ZnHg3Te4 [Cm] by DFT (PBEsol) → density 7.416 g/cm³, mean distance to the nearest neighbour 2.732 Å, lattice constant a 16.80 Å, lattice constant b 4.521 Å, lattice constant c 7.834 Å, β of the conventional cell 117.6 °
ScInN2 [P4/mmm] by PET-OMAD-S (machine-learned potential) → shear modulus (Hill average) 116.4 GPa, Young's modulus (Hill average) 287.7 GPa, elastic constant C11 368.8 GPa, elastic constant C12 71.32 GPa, elastic constant C13 116.2 GPa, elastic constant C33 292.1 GPa
silver chromite [#12], under biaxial strain of -3% in the (100) plane, other dimensions fixed by DFT (PBEsol) → net magnetic moment 0.00 μB per atom
PbCuAg₂ [#31] by MS2 (remark: doubtful: it includes the strain energy of another functional's geometry) → formation energy 0.14 eV per atom
cubic zirconium nitride, (001) in-plane biaxial strain of -1% by DFT (PBEsol) → lowest optical phonon at the zone centre (negative if imaginary) 489.8 cm⁻¹
Si₂GeN₄ [#11], +1% [010] uniaxial strain by PET-OMAD-S+D3(BJ) (machine-learned potential) → lowest optical phonon at the zone centre (negative if imaginary) 130.1 cm⁻¹
Pt₃IrSi₄ [#6], (001) in-plane biaxial strain of -1.5% by DFT (PBE) → longest distance from Ir to its first shell of neighbours 2.972 Å, strain normal to the (001) plane 1.375 %
wurtzite gallium nitride, cell parameters taken from AlN by HSE06 hybrid DFT → theoretical smallest direct gap 3.734 eV [measured: unstrained GaN (2H, P63mc): band gap 3.4 eV]
RuZrSr₂O₆ [#87] by WC → theoretical band gap 0.00 eV
HZO [#119] by DFT (PBEsol) → shear modulus (Hill average) 42.24 GPa, Young's modulus (Hill average) 117.8 GPa, elastic constant C11 346.6 GPa, elastic constant C12 107.0 GPa, elastic constant C13 143.9 GPa
Sn₃GeSi₂N₈ [#6], (001) in-plane biaxial strain of +0.75% by DFT (PBE) → energy relative to the unstrained cell 0.884 meV/atom, mean in-plane stress, positive in tension 1.494 GPa
Ti3Al3C5 [P63/mmc] by DFT (PBEsol) → formation energy -0.51 eV per atom
GeTiO₃ [#221] by DFT (PBE) → shear modulus (Hill average) 84.05 GPa, Young's modulus (Hill average) 218.3 GPa, elastic constant C11 307.2 GPa, elastic constant C12 117.1 GPa, elastic constant C44 77.43 GPa
TiHfGe₂Si₂ [#22] by DFT (PBEsol) → volume 15.7 Å³ per atom
R-niobium(V) oxide [#12] by PBE+D3(BJ) → energy relative to the C2/c structure 17.01 meV/atom
zinc indium selenide [#39] by PBEsol+U (remark: doubtful: it includes the strain energy of another functional's geometry) → energy relative to the I-4 order 9.061 meV/atom
HgLa₃ [#139] by DFT (PBEsol) → volume 29.5 Å³ per atom
Mo₂W₂Nb₃ [#42] by DFT-LDA → density of states within about 0.2 eV of the Fermi level 0.666 states/eV per atom
rock salt cesium iodide, (001) in-plane biaxial strain of +3% by PET-MAD-S 1.6 (machine-learned potential) → energy relative to the unstrained cell 6.812 meV/atom, mean in-plane stress, positive in tension 0.565 GPa
Au2Ni2Pd2InGe [P3m1], at 1.5 GPa by SevenNet-l3i5 (machine-learned potential) → volume 16.0 Å³ per atom
Cu₃Cr₄O₈ [#2] by r2SCAN meta-GGA → net magnetic moment 0.33 μB per atom
Cr2O3S3 [Cmmm] by CHGNet 0.3.0 (machine-learned potential) → volume 16.9 Å³ per atom
calcium fluoride [#136] by DFT (PBEsol) → lowest optical phonon at the zone centre (negative if imaginary) 49.17 cm⁻¹, mean electronic relative permittivity 2.131, long-wavelength refractive index (mean over directions) 1.460, birefringence (extraordinary less ordinary index) 0.034 [measured: CaF2 (Fm-3m): refractive index 1.43 (mean index), size of the birefringence 0.0025 (evaporated film, from columnar microstructure, optic axis normal to film); CaF2 (fluorite, Fm-3m): electronic permittivity 2.05 (300 K, FT-IR reflectivity and transmittance with Lorentz fit)]
NaYF4 [R-3m] by HSE06@PBE → theoretical smallest direct gap 9.022 eV
CsLiSO [P3m1], on the lattice of RbLiSO by r2SCAN meta-GGA (remark: doubtful) → hole mass (harmonic mean over directions) 4.726 m_e
RuNi [R-3m], -1% biaxial strain in the (0001) plane by DFT (PBE) → volume 12.3 Å³ per atom
Cr₄GeS₈ [#216] by r2SCAN meta-GGA (remark: doubtful: the run may have ended in a false, metastable or unconverged electronic or spin state) → hole mass (harmonic mean over directions) 4.900 m_e
Mo4GaSe8 [F-43m] by DFT (PBEsol) → volume 19.9 Å³ per atom [measured: volume 20.28 Å³/atom (300 K, diffraction)]
InAu₄Y [#216] by DFT-LDA → density 14.26 g/cm³, mean distance to the nearest neighbour 2.889 Å, lattice constant a 7.730 Å, mean distance from the Au site to its 6 nearest neighbours 2.733 Å
Bi₂LaLi₃ [#164], (0001) in-plane biaxial strain of +2% by r2SCAN+D3(BJ)-ATM → energy relative to the unstrained cell 5.463 meV/atom, mean in-plane stress, positive in tension 1.758 GPa
SnSi₅ [#44], (001) in-plane biaxial strain of -3% by GFN1-xTB (tight binding) → energy relative to the unstrained cell 16.28 meV/atom, mean in-plane stress, positive in tension -3.750 GPa
NiCoGe₂ [#26] by WC → density of states within about 0.2 eV of the Fermi level 0.361 states/eV per atom